Compound	Space group	System	Functional	Calculated band gap [eV]	measured
L12 TiNi3	Pm-3m	-	optB88-vdW	0.00	-
Ca2PF	Pmmn	biaxially strained by +1% in the (001) plane	GGA-PBEsol	1.04	-
LaRu2Si2B	P4/mmm	-	HISS	0.00	-
Sc2InN	R-3m	-	HSE	0.00	-
NbTi3C2Si2	Pmm2	-	r²SCAN+SOC	0.00	-
NbRh2Cu	Fm-3m	-	HSE	0.00	-
La2H2ClI3	P3m1	at the lattice parameters of Y2H2ClI3	LDA	2.57	-
Pb3HgTe4	Cmmm	-	HSE	0.00	-
AgBS2	C2/c	-	PBEsol0	3.36	-
ordered ZnS0.4Se0.6	Imm2	-1.2% [010] uniaxial strain	AM05	1.55	ZnS0.4Se0.6 (alloy, F-43m): band gap 2.83 eV (film, optical transmittance)
Hf6Mn3Ni2Ir	Immm	-	GGA-PBEsol	0.00	-
MgCdZnSe3	R3m	-	HSE	2.13	-